First-principles data

[DFT-r2SCAN] YNi (space group Cmcm) (remark: without LO-TO splitting): highest optical phonon frequency at Γ = 183 cm^-1
[PET-MAD-S 1.6 (machine-learned potential)] RbNaHgF6 (space group P312) (remark: without LO-TO splitting): highest optical phonon frequency at Γ = 453 cm^-1
[DFT-r2SCAN] Ag4Zn2Si2Se3S5 (space group P1), uniaxially strained by +4.5% along [100] (remark: without LO-TO splitting): highest optical phonon frequency at Γ = 498 cm^-1
[DFT-r2SCAN] FeCo (space group Amm2) (remark: doubtful: it relaxed to a cell whose proportions differ from the given one's by over 8%; without LO-TO splitting): highest optical phonon frequency at Γ = 306 cm^-1
[GAM] CdHg2ZnTeS3 (space group Amm2), [010], [001] shear strain component = +6.75% (remark: without LO-TO splitting): highest optical phonon frequency at Γ = 261 cm^-1
[DFT-PBEsol] Li2MgZnN2 (space group R3m) (remark: without LO-TO splitting): highest optical phonon frequency at Γ = 552 cm^-1
[DFT-HSE06] Al4NAs2P (space group R3m) (remark: without LO-TO splitting): highest optical phonon frequency at Γ = 708 cm^-1
[PET-OMAD-S (machine-learned potential)] KRbAl2Se4 (space group Pm) (remark: without LO-TO splitting): highest optical phonon frequency at Γ = 443 cm^-1
[PET-OMAD-S (machine-learned potential)] CdMg3Se2STe (space group Cm) (remark: without LO-TO splitting): highest optical phonon frequency at Γ = 304 cm^-1
[DFT-PBEsol] Ru3Cu2Ag (space group P3m1) (remark: without LO-TO splitting): highest optical phonon frequency at Γ = 273 cm^-1
[PET-OMat-S (machine-learned potential)] HfTi2In3 (space group P-3m1) (remark: without LO-TO splitting): highest optical phonon frequency at Γ = 202 cm^-1
[DFT-PBEsol] Sc2MgO4 (space group R3m) (remark: without LO-TO splitting): highest optical phonon frequency at Γ = 649 cm^-1
[DFT-HSE06] CaIr2SiP (space group I4mm) (remark: without LO-TO splitting): highest optical phonon frequency at Γ = 487 cm^-1
[DFT-PBEsol] MgLaAgAu (space group R3m) (remark: without LO-TO splitting): highest optical phonon frequency at Γ = 242 cm^-1
[DFT-PBEsol] PtAu3 (space group C2/m), (001) in-plane biaxial strain of -1.2% (remark: without LO-TO splitting): highest optical phonon frequency at Γ = 175 cm^-1
[r²SCAN+D3(BJ)] Hf3S2Se2Te2 (space group P3m1), (0001) plane strained biaxially by -2.25%, remaining dimensions unchanged (remark: without LO-TO splitting): highest optical phonon frequency at Γ = 310 cm^-1
[DFT-PBEsol] Ti2AgCuAl2 (space group P-6m2) (remark: without LO-TO splitting): highest optical phonon frequency at Γ = 346 cm^-1
[PET-OMat-S (machine-learned potential)] KCaSb (space group P4/nmm) (remark: without LO-TO splitting): highest optical phonon frequency at Γ = 194 cm^-1
[DFT-r2SCAN] rutile-type zirconium oxide (space group P42/mnm), (001) in-plane biaxial strain of +1% (remark: without LO-TO splitting): highest optical phonon frequency at Γ = 762 cm^-1 [observed: unstrained ZrO2 (monoclinic, P21/c): highest zone-centre phonon = 753 cm⁻¹ (powder, Raman spectroscopy)]
[PET-OMat-S (machine-learned potential)] MoNb2Ru3 (space group P4/mmm) (remark: without LO-TO splitting): highest optical phonon frequency at Γ = 194 cm^-1
[DFT-r2SCAN] Sn3NO4F3 (space group R3) (remark: without LO-TO splitting): highest optical phonon frequency at Γ = 1355 cm^-1
[MACE-MPA-0 (machine-learned potential)] BeZn2CdSe4 (space group P-42m) (remark: without LO-TO splitting): highest optical phonon frequency at Γ = 420 cm^-1
[PET-OMat-S+D3(BJ) (machine-learned potential)] KPS2 (space group P-3m1) (remark: without LO-TO splitting): highest optical phonon frequency at Γ = 364 cm^-1
[DFT-HSE06] Ta4CuPtAl4 (space group Amm2) (remark: without LO-TO splitting): highest optical phonon frequency at Γ = 361 cm^-1